First-principles data

Calculations on Heusler TiRu2Al with SOGGA yield a bulk modulus of 233 GPa.

With LDA+U, we obtain for C2H12F6N6Ti [C2/m] a calculated smallest direct gap of 3.035 eV.

With MS-PBEl, we obtain for Fe2MnPd [Fm-3m] (at 5 GPa) a calculated band gap of 0.00 eV.

Calculations on ScTlSe2O8 [P-3m1] with hybrid DFT (HSE06) (remark: doubtful) yield a hole mass (harmonic mean over directions) of 6.287 m_e.

With hybrid DFT (HSE06), we obtain for Sr2Ag2MnO2Se2 [I4/mmm] a density of states within about 0.2 eV of the Fermi level of 0.058 states/eV per atom, a spin polarisation near the Fermi level of 13.12 % and a largest spin moment on one atom of 4.222 μB.

With DFT-LDA, we obtain for NbRu3 [I4/mmm] (uniaxial strain ε = -2.4% along [001]) a density of states within about 0.2 eV of the Fermi level of 1.098 states/eV per atom, a mean Fermi velocity of 4.306 10⁵ m/s, an energy relative to the unstrained cell of 7.315 meV/atom and a uniaxial stress, positive in tension of -6.425 GPa.

With rVV10, we obtain for VNi2Te6 [C2/m] (at 1.5 GPa) a longest distance from Te to its first shell of neighbours of 2.742 Å and a change in volume of -3.718 %.

With r²SCAN-L, we obtain for magnesium aluminium oxide spinel [Fd-3m] (remark: doubtful: the k-mesh, or the interpolation on it, may be too coarse) an onset of strong absorption (10 per μm) of 6.146 eV.

With DFT (PBEsol), we obtain for In4B2P3As3 [P3m1] a volume of 21.8 Å³/atom.

Calculations on BaSn2O3 [C2/c] (2 GPa) with hybrid DFT (HSE06) yield a calculated band gap of 1.67 eV.

Calculations on IrRuO3 [Pm-3m] with BEEF-vdW (remark: doubtful) yield a density of states within about 0.2 eV of the Fermi level of 1.268 states/eV per atom, a spin polarisation near the Fermi level of -40.73 % and a largest spin moment on one atom of 1.979 μB.

Calculations on In2CaF4 [I4/mmm] with rev-vdW-DF2 yield a median energy of the optical transitions of 3.316 eV.

With PET-MAD-S 1.6 (machine-learned potential), we obtain for LiNbO3-type magnesium titanium trioxide a volume of 10.2 Å³/atom. In the lab, MgTiO3 (R-3) shows a volume of 10.26 Å³/atom (diffraction).

Calculations on KZnP [P-6m2] (with the lattice vectors of RbZnP) with BEEF-vdW yield a bulk modulus of 28 GPa.

Calculations on KLaTi2O6 [Amm2] (with the lattice vectors of KLaZr2O6) with hybrid DFT (HSE06) yield a calculated band gap of 3.80 eV.

Calculations on CdZn6Se7 [R3m] (-0.75% biaxial strain in the (0001) plane) with r²SCAN+D3(BJ) yield a hole mass (harmonic mean over directions) of 0.448 m_e, an energy relative to the unstrained cell of 1.045 meV/atom and a mean in-plane stress, positive in tension of -0.968 GPa.

With DFT (PBEsol), we obtain for NiPtF6 [P312] an electron effective mass of 1.26 m_e.

Calculations on Sr4AuZn3 [Pmm2] (under biaxial strain of -1% in the (001) plane) with vdW-DF-C09 yield a volume of 28.7 Å³/atom.

Calculations on Ge6SSe3Te2 [P3m1] (+1% biaxial strain in the (0001) plane) with hybrid DFT (HSE06) yield an electron effective mass of 0.25 m_e.

With DFT (r2SCAN), we obtain for Ba4Zn6TlSiSn8 [I-42m] (remark: doubtful) a density of states within about 0.4 eV of the Fermi level of 0.246 states/eV per atom.

Calculations on Y2Co4Si3P [P4mm] (spins alternating (100) planes) with DFT (PBEsol) yield a volume of 13.9 Å³/atom.

With DFT (PBEsol), we obtain for Ti3NbAl8 [Cm] a density of states within about 0.4 eV of the Fermi level of 0.449 states/eV per atom.

Calculations on RbKNaP [P6_3mc] with DFT (PBEsol) yield a volume of 31.4 Å³/atom.

Calculations on niobium(II) oxide [P4/nmm] with OFR2 yield a formation energy of -1.85 eV/atom. Experiment gives NbO (Pm-3m) a formation enthalpy of -406 kJ/mol (298 K).